Simulation summary

formula, space group, system, method, remark, result, lab value
ordered In0.25Ga0.75Se, "Pmm2, no. 25", "antimony incorporated on the selenium sublattice (SbSe) (site 2 of 4), 1/16 substitution", rVV10, -, substitution energy 1.81 eV, -
paolovite (SnPd2), -, "magnesium incorporated on the tin sublattice (MgSn), 1/8 substitution", DFT-PBEsol, -, electronic density of states near the Fermi level (within about 0.4 eV) 0.326 states/eV per atom, -
NaSrCuF6, P312, "neutral Cu interstitial, 27-atom cell", r2SCAN+rVV10, -, total spin magnetic moment of the cell 5 Bohr magnetons; maximum atom-resolved spin moment 1.031 Bohr magnetons, -
kagome metal potassium vanadium antimonide, -, "neutral vacant vanadium site (Va_V), simulation box of 27 atoms", DFT-r2SCAN, -, electronic density of states near the Fermi level (within about 0.4 eV) 0.513 states/eV per atom, -
BiCuS2, "R-3m, no. 166", -, DFT-r2SCAN, -, a-axis lattice constant 4.190 Å; c lattice constant 21.43 Å; crystallographic density D_x 5.147 g/cm3; avg. NN distance r_NN 2.287 Å; shortest interatomic contact 2.107 Å, "BiCuS2 (emplectite, Pnma): density = 6.38 g/cm³ (298 K, specific gravity)"
LaCaSe2, "I41/amd, no. 141", "phosphorus incorporated on the selenium sublattice (PSe), 1/16 substitution", optPBE-vdW, doubtful: it includes the strain energy of another functional's geometry, substitution energy 0.54 eV, -
CrVTaC2, "R3m, no. 160", -, PET-OMat-S (machine-learned potential), -, lowest ω_opt(Γ) (< 0 if imaginary) 107.4 1/cm, -
Au2BaP4, "Fddd, no. 70", -, DFT-r2SCAN, -, cell volume per atom 23.2 Å³ per atom, "volume = 22.54 Å³/atom (293 K, diffraction)"
Y3LuW4N12, C2, -, DFT-r2SCAN, -, direction-averaged hole mass m_h (harmonic mean) 0.985 mₑ; YWN3–LuWN3 mixing energy (C2/c endmembers as reference) -5.492 meV per atom, -
Ba3SeO6, "R-3, no. 148", "strontium incorporated on the barium sublattice (SrBa) (6-fold site), 1/9 substitution", DFT-HSE06, doubtful: it includes the strain energy of another functional's geometry, substitution energy -0.66 eV, -
SnGa4Sb2Te, "I-42m, no. 121", "bismuth incorporated on the tellurium sublattice (BiTe), 1/4 substitution", optB88-vdW, doubtful: it includes the strain energy of another functional's geometry, substitution energy 0.82 eV, -
SrRhZn, Pnma, -, DFT-PBEsol, -, B_0 72 GPa, -